Crystal & Space group & experiment & Functional & Bulk modulus K [GPa] \\
\hline
γ-CuI & F-43m & bulk modulus = 36.6 GPa (powder, high-pressure neutron diffraction) & PET-OMAD-S (machine-learned potential) & 49 \\